formula, space group, theory, lattice parameter a [Å], density [g/cm3], average nearest-neighbour interatomic distance [Å], measured
ordered Mg0.5Cd0.5Ag, "Fm-3m, no. 225", GGA-PBEsol, 6.589, 8.184, 2.853, a = 6.639 Å (diffraction)